First-principles data

alpha-cristobalite SiO₂ | PBEsol | calculated lowest direct bandgap 5.551 eV; vs observed: SiO2 (P42/mnm): optical gap 8.75 eV (single crystal, 290 K, optical absorption threshold)
orthorhombic SnSi₂CGe₂ [No. 44], +1.6% uniaxial strain along [010] | MS2 | calculated lowest direct bandgap 0.660 eV
CuAu-ordered Ga₀.₅Al₀.₅As [No. 115] | PBEsol | calculated lowest direct bandgap 0.999 eV
Mg2TiGeO6 [R3] | HSE06 | calculated lowest direct bandgap 4.872 eV
cubic sodium platinum hydride Na₂PtH₆ [No. 225], +1% biaxial strain in the (001) plane | HSE06@PBE | calculated lowest direct bandgap 5.275 eV
rock-salt AgCl | PBE+D3 | calculated lowest direct bandgap 3.018 eV; vs observed: smallest direct gap 5.15 eV (single crystal, direct transition at zone centre)
orthorhombic tin strontium titanium oxide SnSrTi₂O₆ [No. 38] | PBE | calculated lowest direct bandgap 2.141 eV
tetragonal Ru₂Ge₃, +0.75% biaxial strain in the (001) plane | r2SCAN | calculated lowest direct bandgap 0.401 eV; vs observed: unstrained Ru2Ge3 (tetragonal (high-temperature), P-4c2): band gap 0.34 eV (high-temperature phase, from resistivity, resistivity vs temperature)
litharge (PbO) | GW (G₀W₀@PBE) | calculated lowest direct bandgap 2.283 eV; vs observed: smallest direct gap 2.84 eV (300 K, optical absorption)
orthorhombic yttrium aluminum nitride YAl₃N₄ [No. 65], +1.5% biaxial strain in the (001) plane | GW (G₀W₀@PBE) | calculated lowest direct bandgap 2.639 eV
monoclinic HfSSe [No. 12] | rev-vdW-DF2 | calculated lowest direct bandgap 0.572 eV
trigonal ordered In₀.₅Al₀.₅N [No. 156], +1% biaxial strain in the (10-10) plane | HSE06@PBE | calculated lowest direct bandgap 1.910 eV; vs observed: In0.5Al0.5N (alloy, wurtzite, P63mc): optical gap 2.56 eV (film, sputtered on sapphire, degenerate n-type 10^20-10^21 cm-3, Burstein-Moss shifted)
cubic silver yttrium bromide Ag₃YBr₆ [No. 225] | HSE06@PBE | calculated lowest direct bandgap 2.079 eV
orthorhombic SbSI [No. 62] | HSE06@PBE | calculated lowest direct bandgap 2.324 eV; vs observed: smallest direct gap 1.88 eV (paraelectric, along c, 298 K, E parallel to c, absorption edge)
GaTe, sheet | r2SCAN | calculated lowest direct bandgap 2.286 eV
monoclinic HfSi₃O₈ [No. 12], +0.75% shear strain between [010] and [100] | HSE06@PBE | calculated lowest direct bandgap 5.513 eV
trigonal GeSi₅ [No. 156] | HSE06@PBE | calculated lowest direct bandgap 2.090 eV
trigonal gallium aluminum arsenide Ga₂AlAs₃ [No. 156], +2% uniaxial strain along [11-20], other dimensions held | HSE06 | calculated lowest direct bandgap 1.379 eV
BaSrZr2O6 [Amm2], +2.4% biaxial strain in the (100) plane, other dimensions held | PBE | calculated lowest direct bandgap 3.659 eV
PbGe2Te3 [P-3m1], +1% biaxial strain in the (0001) plane, other dimensions held | mBJ | calculated lowest direct bandgap 0.832 eV
tetragonal strontium titanium lead oxide Sr₂TiPbO₆ [No. 87] | r2SCANh | calculated lowest direct bandgap 2.758 eV
monoclinic zinc tin fluoride ZnSnF₆ [No. 6] | r2SCAN+rVV10 | calculated lowest direct bandgap 2.914 eV
monoclinic thallium tin telluride Tl₂SnTe₃ [No. 12], +1.2% biaxial strain in the (001) plane | HSE06@PBE | calculated lowest direct bandgap 0.434 eV
MgCdZn2O4 [P3m1] | GW (G₀W₀@PBEsol) | calculated lowest direct bandgap 1.262 eV
cubic rubidium lead bromide RbPbBr₃ [No. 221], on the lattice of RbCdBr3 | PBE+D3(BJ) | calculated lowest direct bandgap 0.547 eV
wurtzite AlN [No. 186] | revPBE | calculated lowest direct bandgap 4.245 eV; vs observed: band gap 6.2 eV (2H, direct)
tetragonal Li₄PH [No. 88] | PW91 | calculated lowest direct bandgap 1.685 eV
tetragonal ordered AlAs₀.₈Sb₀.₂ [No. 119], +1% biaxial strain in the (001) plane, other dimensions held | HSEsol | calculated lowest direct bandgap 1.867 eV
Y3In5N8 [Cmm2], +2.4% biaxial strain in the (001) plane, other dimensions held | HSE06@PBE | calculated lowest direct bandgap 1.666 eV
trigonal ordered Hg₀.₅Zn₀.₅S₀.₈₇₅Se₀.₁₂₅ [No. 156], -4.5% uniaxial strain along [0001], other dimensions held | r2SCAN+D4 | calculated lowest direct bandgap 0.648 eV
orthorhombic ordered W₀.₅Mo₀.₅O₃ [No. 38] | rVV10 | calculated lowest direct bandgap 0.967 eV
monoclinic lithium silver fluoride Li₄AgF₅ [No. 12] | PBE | calculated lowest direct bandgap 2.863 eV